DFT results

With r2SCAN, we obtain for α-ZrSi (Pnma) a density of states N(E) averaged over approximately E_F ± 0.4 eV of 0.281 states/eV per atom. Calculations on MoSSe (P-6m2) (+3% uniaxial strain along [11-20]) with GFN1-xTB (tight binding) (remark: doubtful: it relaxed to a cell whose proportions differ from the given one's by over 8%) yield a m_h* (harmonic average over directions) of 1.431 m₀, a strain energy per atom of 6.285 meV per atom and a uniaxial stress (+ tensile, − compressive) of 3.426 GPa. With PBE, we obtain for PtSnNb2Se8 (P3m1) a calculated band gap of 0.0 eV. With r2SCAN, we obtain for Nb2O5 (P2/m) (remark: doubtful) a CBM effective mass of 0.68 m₀. In the lab, Nb2O5 (phase not stated) shows an electron mass of 3 m_e (density-of-states). With LDA, we obtain for Sc6NiTe2 (P-62m) a V/N of 20 Å³/atom. With PET-OMat-S (machine-learned potential), we obtain for Fe4CoNi2 (R-3m) a formation enthalpy of 0.0 eV/atom. Calculations on KCaWNbO6 (F-43m) (at 10 GPa) with r2SCAN yield a lattice parameter a of 7.821 Å, a mass density of 6.275 g/cm^3, a nearest-neighbor distance averaged over all atoms of 2.105 Å, a shortest center-to-vertex distance in the W coordination polyhedron of 1.935 Å, a longest W–X distance (X = first-shell neighbor) of 1.935 Å and a ΔV/V_0 of -4.311 %. With PBEsol, we obtain for MgHfTa2O8 (C2) (-0.5% uniaxial strain along [001]) a calculated smallest valence-to-conduction band gap at the same k-point of 3.876 eV. With PBEsol, we obtain for chalcopyrite AgGaSe2 (-3.6% biaxial strain in the (001) plane, other dimensions held) a calculated smallest valence-to-conduction band gap at the same k-point of 0.443 eV. Measurements on unstrained AgGaSe2 (chalcopyrite, I-42d) find a band gap of 1.8 eV (298 K). Calculations on KInSn (F-43m) with PBE yield a K_0 of 22 GPa. With PBEsol, we obtain for HfTiO4 (Pc) a V/N of 11 Å³/atom. With MACE-MPA-0 (machine-learned potential), we obtain for In2GaP3 (C2221) a G_Hill of 33.02 GPa and a Young's modulus (Voigt–Reuss–Hill average) of 85.94 GPa. With PBEsol, we obtain for Pd2Au7Sn3 (P3m1) a density of states N(E) averaged over approximately E_F ± 0.4 eV of 0.314 states/eV per atom. Calculations on LaYO3 (P3m1) (-1.2% biaxial strain in the (11-20) plane) with PBE yield a calculated smallest valence-to-conduction band gap at the same k-point of 4.397 eV. Calculations on half-Heusler MgAuSn with PBEsol yield a V/N of 22 Å³/atom. In experiments on it, the volume is 21.95 Å³/atom (diffraction). Calculations on ScInN2 (R-3m) with TPSS yield a m_h* (harmonic average over directions) of 0.413 m₀. Calculations on a sheet of PtZrSSe3 (-0.75% biaxial strain in its plane) with PBEsol yield a strain energy per atom of 1.227 meV per atom and an average in-plane stress (tensile positive) of -0.674 N/m. With PBE, we obtain for CrMn3O8 (C2/m) (+0.8% uniaxial strain along [001]) a lattice parameter a of 8.818 Å, a lattice constant b of 5.763 Å, a lattice constant c of 4.467 Å, a mass density of 5.045 g/cm^3, a nearest-neighbor distance averaged over all atoms of 1.892 Å and a shortest center-to-vertex distance in the Cr coordination polyhedron of 1.901 Å. With PBEsol, we obtain for Ga3AlN4 (Pm) (at 4 GPa) a calculated smallest valence-to-conduction band gap at the same k-point of 2.498 eV. As measured, Ga3AlN4 (alloy, P63mc) has a band gap of 3.95 eV (film, 106 nm, 300 K, spectroscopic ellipsometry). Calculations on HfZrTi2Si4 (Pm) with PBE yield a formation enthalpy of -0.8 eV/atom. Calculations on MoP (P-6m2) (+3.6% uniaxial strain along [11-20]) with PBEsol yield a V/N of 14 Å³/atom. Experiment gives unstrained MoP (P-6m2) a volume of 14.35 Å³/atom (diffraction). Calculations on 3R-TaS2 (R3m) with PBE+D3(BJ) yield a mass density of 7.246 g/cm^3, a nearest-neighbor distance averaged over all atoms of 2.468 Å, a lattice parameter a of 3.301 Å, a lattice constant c of 17.86 Å and an average distance from the Ta site to its 6 nearest neighbors of 2.469 Å. In the lab, it shows a = 3.32, c = 17.9 Å (3R). In the lab, TaS2 (phase not stated) shows a density of 6.86 g/cm³. With HSE06, we obtain for HfWO5 (Pm) (at 5 GPa) a calculated smallest valence-to-conduction band gap at the same k-point of 2.831 eV. Calculations on LaLuF6 (P2/m) (+2.4% uniaxial strain along [010]) with HSE06@PBE (remark: doubtful: the result may have an error that comes from the set-up or the analysis) yield a calculated smallest valence-to-conduction band gap at the same k-point of 11.01 eV. Calculations on fluorite-type NiSi2 (-3% uniaxial strain along [001]) with PBEsol yield a density of states N(E) averaged over approximately E_F ± 0.2 eV of 0.294 states/eV per atom, an average Fermi velocity of 6.538 10⁵ m/s, a strain energy per atom of 2.671 meV per atom and a uniaxial stress (+ tensile, − compressive) of -2.283 GPa. With PBE, we obtain for Ca2ZrHfO6 (P4/mmm) a V/N of 14 Å³/atom. With PBEsol, we obtain for hexagonal WC (on the lattice of WN) a density of states N(E) averaged over approximately E_F ± 0.2 eV of 0.133 states/eV per atom. With PBEsol, we obtain for rock-salt YN (Fm-3m) a V/N of 14 Å³/atom. In experiments on it, the volume is 14.65 Å³/atom (diffraction). Calculations on LaZnSb2 (P4/nmm) with LDA yield a lowest optical-branch frequency at the BZ center (negative for an imaginary mode) of 56.19 cm⁻¹. With GFN1-xTB (tight binding), we obtain for In3PAs2 (P3m1) a G_Hill of 15.96 GPa, a Young's modulus (Voigt–Reuss–Hill average) of 43.84 GPa, a C11 of 82.17 GPa, a C12 of 47.47 GPa, a C13 of 42.02 GPa and a C33 of 90.69 GPa. Calculations on LiGaBr4 (Cmmm) with PBE+D3(BJ) yield a mass density of 4.369 g/cm^3, a nearest-neighbor distance averaged over all atoms of 2.547 Å, a lattice parameter a of 8.404 Å, a lattice constant b of 9.348 Å, a lattice constant c of 3.835 Å and an average distance from the Ga site to its 6 nearest neighbors of 2.572 Å. With PBE, we obtain for Al2O3 (R-3) (-3% biaxial strain in the (0001) plane) a CBM effective mass of 0.40 m₀.